Al4BrClI2Te4 (No. 1) | vdW-DF2 | reciprocal of the direction-averaged inverse hole effective mass: 0.752 m₀
Al6Mg2N (No. 225) | WC | density of states within about 0.2 eV of the Fermi energy: 0.506 states/eV per atom
Nb3Pt8V (No. 71) | r2SCAN | density of states within about 0.4 eV of the Fermi energy: 0.483 states/eV per atom
Ag5Ni3 (No. 38) | r2SCAN | cell volume per atom: 14.8 Å³ per atom
Au5Ba2PSb2 (No. 115) | rSCAN (remark: doubtful) | density of states within about 0.2 eV of the Fermi energy: 0.252 states/eV per atom
Br3H4NSn (No. 146) | MACE-MPA-0 (machine-learned potential) | cell volume per atom: 23.3 Å³ per atom
C4H16Cl4FeN2 (No. 14), under 1.5 GPa pressure | rVV10 | cell volume per atom: 10.1 Å³ per atom [expt.: C4H16Cl4FeN2 (P21/c) at ambient pressure: volume 11.92 Å³/atom (173 K, diffraction)]
HgMnNi6 (No. 123) | SevenNet-l3i5 (machine-learned potential) | frequency of the lowest Γ-point optical mode (negative values denote imaginary frequencies): 93.25 cm^-1